Calculated properties

formula; symmetry; case; method; remark; result; measured
HgSe; P3221; (10-10) surface, 12.4 Å film; PBEsol; doubtful: it includes the strain energy of another functional's geometry; surface energy 0.31 J/m²; -
Cu1 Ni3; -; (111) surface slab, ≈8-Å-thick layer; PBE; -; "density of states within about 0.2 eV of the Fermi level 1.300 states/eV per atom; spin polarisation near the Fermi level -67.34 %; largest spin moment on one atom 0.536 μB"; -
monoclinic ordered Sc₀.₆Al₀.₄N; C2/m; -; SevenNet-0+D3(BJ) (machine-learned potential); -; lowest optical phonon at the zone centre (negative if imaginary) 82.89 cm⁻¹; -
hexagonal Cl3 Zr1; P6₃/mcm; neutral missing Zr atom, 24-atom supercell, Cl-rich conditions; PET-OMat-S (machine-learned potential); doubtful: it includes the strain energy of another functional's geometry; formation energy -6.90 eV; -
orthorhombic Al2 B2 N1 P3; Fmm2; -; PET-OMat-S (machine-learned potential); -; bulk modulus 134 GPa; -
PtNiTe2; R3m; under +1% of biaxial strain in the (0001) plane; vdW-DF; -; density of states within about 0.4 eV of the Fermi level 0.536 states/eV per atom; -
CeAl3; Pm-3m; (111) surface, 9.9 Å film; r²SCAN; -; "mean distance to the nearest neighbour 2.880 Å; distance between the film's outermost nuclei 7.614 Å; shortest distance between two atoms 2.757 Å"; -
monoclinic As2 Ba1 Pd2; P2/m; neutral missing As atom, periodic cell with 30 atoms; r²SCAN; -; density of states within about 0.4 eV of the Fermi level 0.398 states/eV per atom; -
orthorhombic Cd1 Na2 Sb2 Sr1; Pmc2₁; neutral missing Sb atom (next to 2 Cd, 6 Na and 1 Sr), 24-atom cell, chemical potentials of the pure elements; r²SCAN; -; formation energy 2.34 eV; -
In1 Sb1 Se1 Te2; -; two-dimensional (2D) nanosheet; PBE; -; formation energy -0.23 eV per atom; -
scacchite (MnCl2); R-3m; -; LDA; not the ground state; largest spin moment on one atom 4.300 μB; -
trigonal ordered WS₀.₅Se₁.₅; P3m1; neutral missing S atom, 24-atom cell, chemical potentials of the pure elements; r²SCAN; doubtful: it includes the strain energy of another functional's geometry; formation energy 3.50 eV; -
MnPtSeS3; -; sheet; WC; doubtful; ionization potential 6.13 eV; -
rhombohedral C1 Mg1 Sn1 Te1(112̄0) slab; R3m; t_film = 5.8 Å; PET-OMat-S (machine-learned potential); -; surface energy 0.14 J/m²; -
orthorhombic Ge2 Ir1 Pt1(1 0 0) slab; Pmn2₁; t_film = 3.7 Å; r²SCAN; -; work function 4.94 eV; -
KNa5Sb2; P3m1; -; r²SCAN; -; computed band gap 0.88 eV; -
CuPt-ordered Ga₀.₅Al₀.₅As(112̄0) slab; -; t_film = 4.0 Å; PBEsol; -; electron affinity 3.78 eV; -
PdSe2; Pa-3; -; optB86b-vdW; -; density of states within about 0.4 eV of the Fermi level 0.565 states/eV per atom; -
tetragonal Ag4 O4 W1(0 0 1) slab; I4/mmm; t_film = 9.7 Å; LDA; -; electron affinity 4.23 eV; -
L12 Ni₃Fe(1 1 1) slab; -; t_film = 4.0 Å; PBE; -; net magnetic moment 1.18 μB per atom; -
orthorhombic Ag2 O2 Pd1(0 1 0) slab; Immm; t_film = 4.6 Å; r²SCAN; -; work function 5.00 eV; -
L12 PdPt₃(1 1 1) slab; -; t_film = 9.1 Å; PBEsol; doubtful: it includes the strain energy of another functional's geometry; surface energy 1.97 J/m²; -
Be1 P2 Si1; -; (112̄0) surface slab, roughly 11 angstroms thick, using the ordered phase's crystallographic axes; optB88-vdW; -; ionization potential 5.50 eV; -
monoclinic As2 Ga6 In6 P9 Sb1; Pm; -; PBE+D3(BJ); doubtful; hole mass (harmonic mean over directions) 0.118 m_e; -
zinc-blende Si₀.₅Ge₀.₅; -; -; optB88-vdW; -; computed smallest direct gap 1.697 eV; -
AlInN2; P4/mmm; -; PBEsol; -; volume 10.7 Å³ per atom; -
rhombohedral K4 P2 Zn1(112̄0) slab; R3̄m; t_film = 14.2 Å; PW91; -; electron affinity 2.34 eV; -
tetragonal Ge3 La1 Rh1(1 0 0) slab; I4mm; t_film = 8.9 Å; PBE; -; "mean distance to the nearest neighbour 2.599 Å; distance between the film's outermost nuclei 6.947 Å; shortest distance between two atoms 2.383 Å"; -
trigonal Si5 Sn1; P3̄m1; neutral missing Si atom (site 5 of 5), periodic cell with 36 atoms; PBEsol; -; density of states within about 0.4 eV of the Fermi level 0.174 states/eV per atom; -
orthorhombic O9 Pb3 Ti2 Zr1; Cmm2; neutral missing Ti atom, 30-atom cell, chemical potentials of the pure elements; vdW-DF; doubtful: it includes the strain energy of another functional's geometry; formation energy 12.69 eV; -
tetragonal C1 N1 Ti2; P4/mmm; -; PBE; -; "density of states within about 0.2 eV of the Fermi level 0.309 states/eV per atom; mean Fermi velocity 6.078 10⁵ m/s"; -
rutile (TiO₂); -; (0 0 1) surface plane, t_film = 8.8 Å; HSE03; -; ionization potential 7.21 eV; ionisation energy = 7.57 eV (single crystal, (001) face, UPS work function plus XPS valence-band edge)